RbNa₂ (P3̄m1) by DFT-PBEsol => ρ 1.419 g/cc, mean nearest-neighbor separation 3.933 Å, cell length a 6.551 Å, lattice parameter c 8.275 Å, average bond length from Rb to its 8 closest atoms 4.076 Å, average bond length from Na to its 8 closest atoms 4.044 Å
B₄PN₃ (P4̄3m) by DFT-PBEsol => ρ 3.317 g/cc, mean nearest-neighbor separation 1.660 Å, cell length a 3.875 Å, average bond length from P to its 4 closest atoms 1.812 Å, average bond length from N to its 4 closest atoms 1.638 Å
hexagonal close-packed potassium by DFT-PBEsol => ρ 0.914 g/cc; vs lab value: K (Im-3m): density = 0.862 g/cm³ (at STP)
HfNbC₂ (P6̄m2) by DFT-PBEsol => ρ 10.19 g/cc, mean nearest-neighbor separation 2.284 Å, cell length a 3.110 Å, lattice parameter c 5.745 Å, mean distance between the hafnium site and the 6 closest atoms 2.332 Å
blue gold (AuIn₂), ε_[001] = -1%, uniaxial by DFT-PBEsol => ρ 10.13 g/cc, mean nearest-neighbor separation 2.832 Å, shortest Au nearest-neighbour distance 2.832 Å, distance from Au to its farthest first-shell neighbor 2.832 Å, average transverse strain 0.424 %; vs lab value: unstrained AuIn2 (Fm-3m): density = 10.3 g/cm³
Be₄TeSe₃ (P4̄3m) by DFT-PBEsol => ρ 4.563 g/cc, mean nearest-neighbor separation 2.265 Å, cell length a 5.263 Å, average bond length from Te to its 4 closest atoms 2.370 Å, average bond length from Se to its 4 closest atoms 2.250 Å
β-silicon carbide, +1.5% equibiaxial strain in (110) by DFT-PBEsol => ρ 3.141 g/cc, mean nearest-neighbor separation 1.895 Å, shortest C nearest-neighbour distance 1.895 Å, distance from C to its farthest first-shell neighbor 1.910 Å, relative change in the (110) interplanar spacing -0.426 %; vs lab value: unstrained SiC (β, F-43m): density = 3.22 g/cm³ (X-ray density)
calcite CaCO3 (R-3c) by DFT-PBEsol => ρ 2.725 g/cc, mean nearest-neighbor separation 1.506 Å, cell length a 5.006 Å, lattice parameter c 16.86 Å, mean distance between the calcium site and the 6 closest atoms 2.350 Å; vs lab value: density = 2.71 g/cm³ (calcite, 298 K), a = 4.987, c = 17.058 Å (diffraction)
B2 RuZr by DFT-PBEsol => ρ 9.460 g/cc, mean nearest-neighbor separation 2.799 Å, cell length a 3.232 Å, mean distance between the zirconium site and the 8 closest atoms 2.799 Å; vs lab value: a = 3.25 Å (CsCl type)
Li₂AuIn (F4̄3m) by DFT-PBEsol => ρ 8.143 g/cc, mean nearest-neighbor separation 2.784 Å, cell length a 6.428 Å, mean distance between the gold site and the 8 closest atoms 2.784 Å; vs lab value: a = 6.466 Å (diffraction)
TaRuCN (P3m1) by DFT-PBEsol => ρ 10.24 g/cc, mean nearest-neighbor separation 1.989 Å, cell length a 3.309 Å, lattice parameter c 5.267 Å, mean distance between the ruthenium site and the 4 closest atoms 1.980 Å
HfNbAl6 (Cmmm) by DFT-PBEsol => ρ 5.527 g/cc, mean nearest-neighbor separation 2.725 Å, cell length a 5.468 Å, lattice constant b 8.704 Å, lattice parameter c 5.470 Å, average bond length from Hf to its 12 closest atoms 2.855 Å
CaPd₂As₂ (I4/mmm) by DFT-PBEsol => ρ 7.199 g/cc, mean nearest-neighbor separation 2.639 Å, cell length a 4.282 Å, lattice parameter c 10.14 Å, mean distance between the palladium site and the 4 closest atoms 2.507 Å; vs lab value: a = 4.282, c = 10.088 Å (ThCr2Si2-type, collapsed tetragonal, powder XRD)
RbO₃Cl (R3m) by DFT (r2SCAN) => ρ 3.278 g/cc, mean nearest-neighbor separation 1.805 Å, cell length a 6.066 Å, mean distance between the chlorine site and the 3 closest atoms 1.494 Å; vs lab value: density = 3.184 g/cm³ (293 K), a = 6.089, c = 8.174 Å (298 K, X-ray powder diffraction)
Sc₄SeN₃ (Pm3̄m) by DFT-PBEsol => ρ 4.685 g/cc, mean nearest-neighbor separation 2.371 Å, cell length a 4.742 Å, average bond length from Se to its 6 closest atoms 2.371 Å, average bond length from N to its 6 closest atoms 2.371 Å
Li (Im-3m), started as I-43d by DFT-PBEsol => ρ 0.569 g/cc, mean nearest-neighbor separation 2.974 Å, cell length a 3.434 Å, shortest distance between lithium and a neighbouring atom 2.974 Å; vs lab value: density = 0.534 g/cm³ (bc cubic, 293 K), a = 3.51 Å (bcc, 298 K)